DFT results

- Fe2KAs2 (I4/mmm), -4.5% uniaxial strain along [110]: rev-vdW-DF2 N(E) within ~0.2 eV of EF 0.775 states/eV per atom, spin polarization ratio near the Fermi energy -53.67 %, largest on-site spin moment 0.947 Bohr magnetons
- Nb5Ta5Ge6 (Cm), +3.6% shear strain between [010] and [100]: PBEsol mean nearest-neighbour distance 2.614 Å, shortest Ge–neighbor distance in the first coordination shell 2.542 Å, longest Ge–X distance (X = first-shell neighbor) 2.994 Å
- SnSiC2 (P-4m2), +1% biaxial strain in the (100) plane, other dimensions held: GW (G0W0 from PBE) calculated electronic band gap 1.61 eV
- CoCuAl (F-43m), +1.5% biaxial strain in the (111) plane, other dimensions held: PBEsol magnetic moment 0.28 μ_B/atom
- Sn6Ni2Co (I4/mmm): PBE heat of formation -0.14 eV/atom
- Ni4Fe (C2/m), -0.8% uniaxial strain along [100]: PBE N(E) within ~0.2 eV of EF 1.257 states/eV per atom, spin polarization ratio near the Fermi energy -73.62 %, largest on-site spin moment 2.699 Bohr magnetons, E_strained − E_unstrained 0.712 meV atom⁻¹, uniaxial stress σ (positive in tension) -2.391 GPa
- 2H-calcium digermanide, +1% biaxial strain in the (0001) plane: PBEsol unit-cell edge length a 4.033 Å, cell length c 9.968 Å, mass per unit volume 4.383 g/cm³, mean nearest-neighbour distance 2.698 Å, shortest Ge–neighbor distance in the first coordination shell 2.560 Å, longest Ge–X distance (X = first-shell neighbor) 2.560 Å
- Al2Ce2GeSi (Imm2), +2% uniaxial strain along [001]: MACE-MPA-0 (machine-learned potential) E_strained − E_unstrained 3.603 meV atom⁻¹, uniaxial stress σ (positive in tension) 2.608 GPa
- PbSiCSe (R3m), at 2 GPa: PET-MAD-S 1.6 (machine-learned potential) mean atomic volume 22.4 Å³ per atom
- B2NP (P-6m2), at 2 GPa: GFN1-xTB (tight binding) (remark: doubtful: it relaxed to a cell whose proportions differ from the given one's by over 8%) electron effective mass 0.85 m_e
- SnCdAu10 (C2), +1.5% biaxial strain in the (001) plane: PBEsol mean atomic volume 18.0 Å³ per atom
- Ga3AlSc2N6 (Cm), at 6 GPa: HSEsol calculated electronic band gap 3.06 eV
- ZnHgSTe (R3m): PBE B0 47 GPa
- HfWO5 (Pmn21): PBE unit-cell edge length a 3.861 Å, b-axis length 3.947 Å, cell length c 13.35 Å, mass per unit volume 7.223 g/cm³, mean nearest-neighbour distance 1.903 Å, shortest W–neighbor distance in the first coordination shell 1.780 Å
- NbHfSr2O6 (P4/mmm): r2SCAN B0 181 GPa
- Al2Ge2O5 (P-3m1): rev-vdW-DF2 wavenumber of the lowest-lying optical phonon at the Brillouin zone centre (negative if imaginary) -158.1 cm-1
- GaFeMo (I4mm): AM05 (remark: doubtful) N(E) within ~0.2 eV of EF 0.725 states/eV per atom, average vF 3.023 10⁵ m/s
- CsCl-type ErMg: PBEsol magnetic moment 1.16 μ_B/atom
- Ge5SnN8 (Pm), -0.5% biaxial strain in the (100) plane: PBE E_strained − E_unstrained 0.576 meV atom⁻¹, mean in-plane stress (negative in compression) -1.363 GPa
- MgO (magnesium monoxide): PBE Voigt–Reuss–Hill shear modulus 119.9 GPa, Hill-averaged Young's modulus 285.0 GPa, Poisson's ratio (Hill) 0.188, longitudinal sound velocity vl (polycrystalline) 9.453 km s⁻¹, polycrystalline transverse sound velocity 5.857 km s⁻¹, θD from the mean sound velocity 905.5 K [experiment: shear modulus = 131 GPa, Young's modulus = 294.7 GPa (ceramic, 298 K, density 3.506 g/cm3), Poisson's ratio = 0.173 (treated as isotropic solid), longitudinal speed of sound = 9.71 km/s (rock salt, polycrystal), transverse speed of sound = 6.03 km/s (295 K, Voigt-Reuss-Hill average of measured elastic constants), Debye temperature = 946 K (periclase, single crystal)]
- SnGeGaSb3Te8 (Pm), +1.2% uniaxial strain along [010]: PBE+D3(BJ) unit-cell edge length a 7.216 Å, b-axis length 4.211 Å, cell length c 13.61 Å, mass per unit volume 6.728 g/cm³, mean nearest-neighbour distance 2.921 Å, shortest Sn–neighbor distance in the first coordination shell 2.999 Å
- AgNaCl2 (P4/mmm): WC heat of formation -1.33 eV/atom
- Ag2YTm (Fm-3m), +0.75% biaxial strain in the (111) plane: PW91 N(E) within ~0.2 eV of EF 3.527 states/eV per atom, average vF 1.067 10⁵ m/s, spin polarization ratio near the Fermi energy -81.32 %, largest on-site spin moment 1.277 Bohr magnetons
- SnInAg2 (P4/mmm): PBE mean atomic volume 21.8 Å³ per atom
- Bi2YO4Cl (P4/mmm), +1.5% biaxial strain in the (110) plane: LDA mean atomic volume 16.4 Å³ per atom [experiment: unstrained Bi2YO4Cl (P4/mmm): volume = 16.46 Å³/atom (diffraction)]
- WVCN (R3m): PW91 N(E) within ~0.2 eV of EF 0.450 states/eV per atom, average vF 4.453 10⁵ m/s
- W2S3Se (P3m1): HSE06 calculated electronic band gap 1.50 eV
- Co3PO4F3 (R3): PBE mean atomic volume 14.9 Å³ per atom
- Hf3Si3N8 (R3): PBE calculated electronic band gap 2.76 eV
- NaRbO8Br2 (R3m): LDA heat of formation -0.52 eV/atom
- GaInN2 (P3m1): HSE06 calculated electronic band gap 1.26 eV [experiment: In0.5Ga0.5N (alloy, wurtzite, P63mc): band gap = 1.75 eV (film, 295 K, optical absorption)]
- SiGeO4 (I41md), -2% uniaxial strain along [001]: r2SCAN E_strained − E_unstrained 6.248 meV atom⁻¹, uniaxial stress σ (positive in tension) -11.87 GPa